Simulation summary

delta′-NbN in P63/mmc by PBEsol → elastic constant C13 163.9 GPa, elastic constant C33 809.7 GPa, elastic constant C44 276.3 GPa, Poisson's ratio (Hill average) 0.258, longitudinal speed of sound in a polycrystal 8.382 km/s, transverse speed of sound in a polycrystal 4.787 km/s; vs measured: NbN (hexagonal epsilon-NbN, P63/mmc): Poisson's ratio = 0.272 (ceramic, 300 K, ultrasonic interferometry), longitudinal speed of sound = 8.77 km/s (ceramic, 300 K, ultrasonic interferometry), transverse speed of sound = 4.91 km/s (ceramic, 300 K, ultrasonic interferometry)
trigonal Ge2 Sb1 Sc1 Se5 in P3m1 by LDA → elastic constant C13 30.59 GPa, elastic constant C33 81.91 GPa, elastic constant C44 33.86 GPa
tetragonal Cl3 H1 Rb4 in P4/mmm by PBEsol+D3 → elastic constant C13 4.36 GPa, elastic constant C33 35.50 GPa, elastic constant C44 4.75 GPa, Poisson's ratio (Hill average) 0.278, longitudinal speed of sound in a polycrystal 3.083 km/s, transverse speed of sound in a polycrystal 1.710 km/s
trigonal In4 S1 Se3 in P3m1 by r2SCAN+rVV10 → elastic constant C13 12.48 GPa, elastic constant C33 35.12 GPa, elastic constant C44 9.25 GPa
hexagonal Br2 Cl1 In3 in P6̄m2 by PBEsol → elastic constant C13 23.14 GPa, elastic constant C33 39.76 GPa, elastic constant C44 11.29 GPa
ScInN2 in R-3m by LDA → elastic constant C13 112.1 GPa, elastic constant C33 376.5 GPa, elastic constant C44 90.05 GPa, Poisson's ratio (Hill average) 0.266, longitudinal speed of sound in a polycrystal 7.372 km/s, transverse speed of sound in a polycrystal 4.160 km/s
tetragonal Hf1 N2 V1 in P4/mmm by PBEsol → elastic constant C13 100.6 GPa, elastic constant C33 594.1 GPa, elastic constant C44 126.6 GPa, Poisson's ratio (Hill average) 0.245, longitudinal speed of sound in a polycrystal 6.863 km/s, transverse speed of sound in a polycrystal 3.987 km/s
Li2TaSbO6 in R-3 by PBE → elastic constant C13 102.4 GPa, elastic constant C33 264.3 GPa, elastic constant C44 118.8 GPa, Poisson's ratio (Hill average) 0.220, longitudinal speed of sound in a polycrystal 6.687 km/s, transverse speed of sound in a polycrystal 4.008 km/s
tetragonal Al2 As1 Sb1 in P4̄m2 by PBEsol → elastic constant C13 46.39 GPa, elastic constant C33 91.85 GPa, elastic constant C44 42.20 GPa, Poisson's ratio (Hill average) 0.272, Vickers hardness (empirical estimate) 5.010 GPa, longitudinal speed of sound in a polycrystal 5.145 km/s
ScInGa2O6 in P-3m1 by PBE → elastic constant C13 124.3 GPa, elastic constant C33 249.7 GPa, elastic constant C44 93.91 GPa, Poisson's ratio (Hill average) 0.307, longitudinal speed of sound in a polycrystal 7.021 km/s, transverse speed of sound in a polycrystal 3.706 km/s
PbGeSi4N8 in I-4 by GFN1-xTB (tight binding) → elastic constant C13 118.7 GPa, elastic constant C33 238.6 GPa, elastic constant C44 92.58 GPa, Poisson's ratio (Hill average) 0.291, longitudinal speed of sound in a polycrystal 7.179 km/s, transverse speed of sound in a polycrystal 3.896 km/s
trigonal hafnium ditelluride in P3̄m1 by PBE+D3(BJ) → elastic constant C13 13.93 GPa, elastic constant C33 55.38 GPa, elastic constant C44 22.60 GPa, Poisson's ratio (Hill average) 0.188
tetragonal Cs2 Rb1 S8 Ta1 in I4̄2m by LDA → elastic constant C13 9.83 GPa, elastic constant C33 45.08 GPa, elastic constant C44 7.05 GPa
Al3PAs2 in P3m1 by PBE → elastic constant C13 35.88 GPa, elastic constant C33 144.8 GPa, elastic constant C44 37.20 GPa, Poisson's ratio (Hill average) 0.255, Vickers hardness (empirical estimate) 6.364 GPa, longitudinal speed of sound in a polycrystal 6.329 km/s
tetragonal Mg2 N4 Si1 Sn1 in I4̄ by r²SCAN → elastic constant C13 134.3 GPa, elastic constant C33 200.1 GPa, elastic constant C44 133.4 GPa, Poisson's ratio (Hill average) 0.274, longitudinal speed of sound in a polycrystal 7.937 km/s, transverse speed of sound in a polycrystal 4.427 km/s
trigonal Ag3 Br2 F1 in P3̄m1 by RPBE → elastic constant C13 29.65 GPa, elastic constant C33 30.30 GPa, elastic constant C44 8.31 GPa
paraelectric hexagonal YGaO₃ by PBEsol → elastic constant C13 145.6 GPa, elastic constant C33 262.5 GPa, elastic constant C44 99.50 GPa, Poisson's ratio (Hill average) 0.316, longitudinal speed of sound in a polycrystal 7.166 km/s, transverse speed of sound in a polycrystal 3.716 km/s
tetragonal B2 Hf1 Ta1 in P4/mmm by r²SCAN → elastic constant C13 84.70 GPa, elastic constant C33 492.0 GPa, elastic constant C44 107.6 GPa, Poisson's ratio (Hill average) 0.242, longitudinal speed of sound in a polycrystal 5.723 km/s, transverse speed of sound in a polycrystal 3.338 km/s
trigonal Al3 As1 P2 in P3m1 by LDA → elastic constant C13 45.26 GPa, elastic constant C33 163.0 GPa, elastic constant C44 39.45 GPa
hcp copper by PBEsol → elastic constant C13 102.0 GPa, elastic constant C33 292.8 GPa, elastic constant C44 48.28 GPa, Poisson's ratio (Hill average) 0.345, longitudinal speed of sound in a polycrystal 5.102 km/s, transverse speed of sound in a polycrystal 2.483 km/s; vs measured: Cu (Fm-3m): Poisson's ratio = 0.33 (polycrystal, cast), longitudinal speed of sound = 4800 m/s (ultrasound), transverse speed of sound = 2.26 km/s (293 K, isotropic solid)
tetragonal Cd2 S1 Se2 Zn1 in I4̄m2 by r²SCAN → elastic constant C13 51.17 GPa, elastic constant C33 76.51 GPa, elastic constant C44 27.76 GPa, Poisson's ratio (Hill average) 0.349, longitudinal speed of sound in a polycrystal 4.043 km/s, transverse speed of sound in a polycrystal 1.949 km/s
InAlO3 in R3c by PBEsol → elastic constant C13 92.35 GPa, elastic constant C33 251.0 GPa, elastic constant C44 93.60 GPa
ScSbSe2Te in R3m by PBE+D3(BJ) → elastic constant C13 19.15 GPa, elastic constant C33 52.73 GPa, elastic constant C44 19.94 GPa, Poisson's ratio (Hill average) 0.252
hexagonal F6 Na2 Th1 in P6̄2m by r²SCAN → elastic constant C13 35.85 GPa, elastic constant C33 158.6 GPa, elastic constant C44 27.89 GPa, Poisson's ratio (Hill average) 0.315, longitudinal speed of sound in a polycrystal 4.100 km/s, transverse speed of sound in a polycrystal 2.131 km/s